DFT results

The (0 0 1) facet of rock-salt nickel(II) oxide (4.1 Å thin film) was studied in PBEsol (remark: not the ground state; doubtful), where its electronic DOS in a window of about ±0.2 eV centered on the Fermi energy equals 0.540 states/eV per atom, its degree of spin polarisation around EF equals -30.46 % and its maximum site-projected spin moment equals 1.276 Bohr magnetons.
ordered GeS0.4Te0.6 (Cm, no. 8) was studied in PET-MAD-S 1.6 (machine-learned potential), where its Hill shear modulus equals 19.87 GPa and its E_VRH equals 48.41 GPa.
Within PBEsol, an Al-for-Si substitution (site 3 of 4) in TiPdNi2Si4 (Pm, no. 6) (with 25% aluminum) is found to have a cell length a of 5.782 angstrom, a unit-cell parameter b of 2.883 angstrom, a lattice constant c of 6.511 angstrom, a ⟨d⟩ from the doped site to its 10 NNs of 2.657 angstrom and a relative variation of the volume per atom of 1.450 %.
Co3Ag (Pm-3m) was studied in PBEsol, where its average volume per atom equals 12.0 Å3/atom.
Within PBE, Ba2IrO4 (I4/mmm) is found to have an electronic DOS in a window of about ±0.4 eV centered on the Fermi energy of 0.461 states/eV per atom.
A neutral missing Ge atom in ordered Ge0.125Si0.875 (R3, no. 146) (32-atom cell, Si-rich growth conditions) was studied in vdW-DF-C09 (remark: doubtful: it includes the strain energy of another functional's geometry), where its E_form equals 2.37 eV.
Within r²SCAN, a neutral H interstitial in M'-YTaO4 (P2/c) (24-atom cell, from the pure elements) (remark: doubtful: it includes the strain energy of another functional's geometry) is found to have an E_form of 2.30 eV.
Within PBEsol, a neutral Sn vacancy (6-fold site) in Pt2Sn3 (P63/mmc) (30-atom cell) is found to have a mean radial shift ⟨Δr⟩ of the defect's first neighbours (negative if inward) of 0.147 angstrom and a maximum atomic displacement in the host lattice of 0.206 angstrom.
Within PBE+D3(BJ), a Sb-for-Bi substitution (site 6 of 8) in ordered Bi2Te0.25Se0.75 (P3m1, no. 156) (1 out of 32) is found to have an energy of substitution of -0.04 eV.
The (1 0 0) facet of ordered MgSn0.5Si0.5N2 (I-4, no. 82) (7.1 Å thin film) was studied in optB88-vdW (remark: doubtful: it includes the strain energy of another functional's geometry), where its surface energy per unit area equals 3.01 J m⁻².
The (100) surface of Fe4Ni (C2/m) (5.7 Å film) was studied in AM05, where its theoretical energy band gap equals 0.00 eV.
Within WC, a freestanding sheet of MoSTe (R3m, no. 160) (layer number N = 1) is found to have a theoretical direct band gap of 1.547 eV.
The (1 1 0) facet of TiCoCuAl (P4mm, no. 99) (4.0 Å thin film) was studied in PBE (remark: doubtful: it includes the strain energy of another functional's geometry), where its surface energy per unit area equals 1.58 J m⁻².
The (10-11) facet of CaZn2As2 (P-3m1, no. 164) (9.7 Å thin film) was studied in r²SCAN+rVV10, where its IP equals 4.94 eV.
Within PBEsol, PbSiGe2 (Pmm2, no. 25) is found to have an electronic DOS in a window of about ±0.4 eV centered on the Fermi energy of 0.113 states/eV per atom.
RuPt (P4/mmm, no. 123) was studied in optB88-vdW, where its out-of-plane (c-axis) ρλ product equals 3.428 10⁻¹⁶ Ω m².
Within PBE, the (1 0 0) facet of RuNbO4 (Cmmm, no. 65) (6.5 Å thin film) is found to have an electronic DOS in a window of about ±0.2 eV centered on the Fermi energy of 0.827 states/eV per atom.
The (1 0 0) facet of La2Ni2In (P4/mbm, no. 127) (7.5 Å thin film) was studied in PBEsol, where its electronic DOS in a window of about ±0.2 eV centered on the Fermi energy equals 0.717 states/eV per atom.
A F-for-O substitution (site 3 of 5) in In2PO5 (P-1, no. 2) (1 out of 20) was studied in PBE, where its cell length a equals 5.405 angstrom, its unit-cell parameter b equals 6.590 angstrom, its lattice constant c equals 7.199 angstrom, its d_avg (doped site to nearest atom) equals 1.641 angstrom and its relative variation of the volume per atom equals 6.041 %.
Within PBE, the (1 1 0) facet of zinc-blende ZnTe (8.7 Å thin film) is found to have a surface energy per unit area of 0.24 J m⁻². In experiments on the (110) surface of ZnTe (F-43m), the surface energy is 0.56 J/m² ((110) face, fracture energy, fracture experiments).
The (11-20) facet of silver subfluoride (Ag2F) (7.4 Å thin film) was studied in r²SCAN+D3(BJ) (remark: doubtful: it includes the strain energy of another functional's geometry), where its surface energy per unit area equals 1.04 J m⁻².
Within PET-OMAD-S (machine-learned potential), an Ag-for-Cd substitution (next to 3 Se and 1 Te) in ordered CdS0.25Se0.25Te0.5 (R3m, no. 160) (1 out of 16) is found to have an energy of substitution of 1.22 eV.
A freestanding sheet of HfSnMoS6 was studied in AM05, where its theoretical energy band gap equals 0.27 eV.
Within LAK, a neutral interstitial O atom in W2B (ditungsten boride) (I4/mcm, no. 140) (biaxially strained by -2% in the (001) plane, supercell of 24 atoms, tungsten-rich) (remark: doubtful: it includes the strain energy of another functional's geometry) is found to have an E_form of 1.75 eV.
Within HSE06@PBE, the (0 1 0) facet of Ge2N2O (Cmc21, no. 36) (5.8 Å thin film) is found to have a theoretical energy band gap of 2.62 eV.
The (1 0 0) facet of ordered Mg0.6Zn0.4O (C2/m, no. 12) (4.3 Å thin film) was studied in SevenNet-0 (machine-learned potential), where its surface energy per unit area equals 2.20 J m⁻².
Within PET-OMat-S+D3(BJ) (machine-learned potential), a freestanding sheet of ordered Hf0.5Zr0.5S2 (P2/m, no. 10) (3 layers thick) is found to have a cleavage energy Ecl of 0.43 J m⁻².
ordered Ge0.375Si0.625 (Cm, no. 8) was studied in PBEsol, where its cell length a equals 12.93 angstrom, its unit-cell parameter b equals 3.900 angstrom, its lattice constant c equals 6.749 angstrom, its density equals 3.551 g/cm^3, its ⟨dNN⟩ equals 2.367 angstrom and its interaxial angle β in the conventional cell equals 100.0 degrees.
The (001) surface of PdAu2 (I4/mmm) (12.1 Å film) was studied in r²SCAN (remark: doubtful: the k-mesh, or the interpolation on it, may be too coarse), where its electronic DOS in a window of about ±0.2 eV centered on the Fermi energy equals 0.377 states/eV per atom.
Substitutional Ga in C (carbon) (I41/amd, no. 141) (biaxial ε∥ = -1% on (001), doping level 1/32) was studied in PBE (remark: doubtful: it includes the strain energy of another functional's geometry), where its energy of substitution equals 8.94 eV.
ordered Zr0.5Ti0.5O2 (P21/m, no. 11) was studied in r²SCAN, where its theoretical direct band gap equals 4.001 eV. Experiment gives Zr0.5Ti0.5O2 (alloy, Pbcn) a band gap of 3.65 eV (diffuse reflectance at room temperature).
Within PBE, ordered Al0.6In0.4P0.6Sb0.4 (Cm, no. 8) is found to have an average volume per atom of 26.9 Å3/atom.